r2SCAN run on InKTe2 [I4/mcm] finished: a = 8.733 Å, c lattice constant = 7.391 Å [observed: a = 8.598, c = 7.312 Å (296 K, diffraction)]
PBEsol run on C2Zr3 [R-3c], Hf-on-Zr substitution (Hf_Zr), x_Hf = 8.33% finished: a = 5.696 Å, c lattice constant = 16.04 Å, average distance from the dopant site to its 4 nearest neighbors = 2.288 Å, change in cell volume per atom = -0.381 %
r2SCAN run on BaNbS3 [P63/mmc], Bi-on-Nb substitution (Bi_Nb), 1-in-6 replacement finished: a = 6.915 Å, c lattice constant = 5.999 Å, average distance from the dopant site to its 6 nearest neighbors = 2.753 Å, change in cell volume per atom = 4.696 %
PBEsol run on orthorhombic PtSi [Pnma], Pd substituting for Pt, under -2% of biaxial strain in the (001) plane, 12.5% Pd finished: a = 5.473 Å, b-axis length = 3.535 Å, c lattice constant = 6.032 Å, average distance from the dopant site to its 10 nearest neighbors = 2.638 Å, change in cell volume per atom = -0.041 %